Calculations on ZrSn2S2Se4 [P3m1] with HSEsol yield a theoretical band gap of 1.15 eV.

With hybrid DFT (HSE06), we obtain for ordered Ga0.75Al0.25P0.75Sb0.25 [R3m] a theoretical band gap of 0.67 eV.

With DFT-PBEsol, we obtain for Ga5Al2P3Sb4 [R3m] (P = 1.5 GPa) a theoretical band gap of 0.00 eV.

With N12, we obtain for TaVGa [Imma] a theoretical band gap of 0.00 eV.

With SCAN, we obtain for SrTlSCl [R3m] a theoretical band gap of 3.08 eV.

Calculations on Zr2MoMg [P4/mmm] with hybrid DFT (HSE06) yield a theoretical band gap of 0.00 eV.

With mTASK, we obtain for ordered HgAl1.5Ga0.5Se2 [Cm] (remark: doubtful: the cells may differ in a second way, such as a distortion that only some of them made, so their differences needn't come from the stated change) a theoretical band gap of 2.55 eV.

With DD-RSH-CAM, we obtain for Pb2CdO2ICl [Cm] a theoretical band gap of 3.49 eV.

With DFT (r2SCAN), we obtain for ZrMo2N3 [P4/mmm] a theoretical band gap of 0.00 eV.

Calculations on 2H-TaS2 (uniaxial strain ε = +3% along [1-100]) with HSEsol+SOC yield a theoretical band gap of 0.00 eV.

With hybrid DFT (HSE06), we obtain for Ga2AlN3 [P3m1] (uniaxial strain ε = +3% along [0001]) a theoretical band gap of 3.35 eV. Experiment gives Ga2AlN3 (alloy, P63mc) a band gap of 4.09 eV (film, photoluminescence peak).

Calculations on ordered Mg0.4Cd0.6S0.2Se0.8 [R3m] with r²SCAN0 yield a theoretical band gap of 2.97 eV.

With evGW0@r²SCAN, we obtain for Na3Hg2In3Te8 [P-4] a theoretical band gap of 1.47 eV.

Calculations on Ca5NbO6 [C2/m] (uniaxial strain ε = -1.2% along [100]) with DFT-PBEsol yield a theoretical band gap of 0.00 eV.

Calculations on AgCu [Pm-3m] (on the lattice of PdCu) with vdW-DF-cx yield a theoretical band gap of 0.00 eV.

Calculations on C15 TiCr2 ((001) plane strained biaxially by +3%, remaining dimensions unchanged) with DFT-PBEsol yield a theoretical band gap of 0.00 eV.